Calculated properties

PBE run on Ba4B11O20F [Cmc2_1] finished: computed band-gap energy = 4.95 eV
HSE06 run on Rb3Ta2AsS11 [Cc], based on the r²SCAN-rVV10 crystal structure finished: computed band-gap energy = 2.78 eV; vs experiment: optical gap 2.21 eV (powder, electronic absorption spectroscopy)
revPBE run on ordered chalcopyrite ZnSnP2 finished: computed band-gap energy = 0.67 eV; vs experiment: band gap 1.66 eV
PBE0 run on Rb(H2SeO3)(HSeO3) [P212121], on the r2SCAN structure finished: computed band-gap energy = 6.40 eV; vs experiment: optical gap 4.84 eV (single crystal, 293 K, optical absorption edge)
B3LYP run on Gd3Ga5O12 garnet, r2SCAN-optimized structure finished: computed band-gap energy = 5.51 eV; vs experiment: band gap 5.66 eV (single crystal, spectroscopic ellipsometry and transmittance)
vdW-DF3-opt2 run on CaC2 [I4/mmm] finished: computed band-gap energy = 1.20 eV
PBE0 run on PbBrF [P4/nmm] finished: computed band-gap energy = 4.25 eV
HSE06 run on alpha-Mg3Sb2 finished: computed band-gap energy = 0.59 eV; vs experiment: band gap 0.82 eV (α, 298 K)
vdW-DF-cx run on 1T-VSe2 finished: computed band-gap energy = 0.00 eV
DD-RSH-CAM run on Tb4GaSbS9 [Aea2], r2SCAN-optimized structure (remark: 4f levels left out) finished: computed band-gap energy = 3.35 eV; vs experiment: band gap 2.44 eV (orthorhombic)
r2SCAN-L run on CaF2 [Fm-3m] finished: computed band-gap energy = 7.56 eV; vs experiment: optical gap 11.11 eV (single crystal, synchrotron normal-incidence reflectance)
B3LYP run on InSb2Se4Br [C2/m], based on the r²SCAN-rVV10 crystal structure (remark: it relaxed far from the starting structure) finished: computed band-gap energy = 1.97 eV; vs experiment: band gap 1.35 eV (UV-vis diffuse reflectance)
PBE0 run on chalcopyrite CuGaTe2 [I-42d] finished: computed band-gap energy = 1.95 eV; vs experiment: band gap 1.2 eV (chalcopyrite, 300 K)
DD-r2SCANH with spin-orbit coupling run on scheelite-type BaWO4 [I41/a], on the r2SCAN structure finished: computed band-gap energy = 7.86 eV
DD-r2SCANH run on γ-Si3N4 [Fd-3m], on the r2SCAN structure finished: computed band-gap energy = 5.55 eV; vs experiment: band gap 4.8 eV (c (cubic))
mTASK run on LaOBr [P4/nmm], r2SCAN-optimized structure finished: computed band-gap energy = 5.50 eV; vs experiment: optical gap 5.35 eV (powder, diffuse reflectance edge)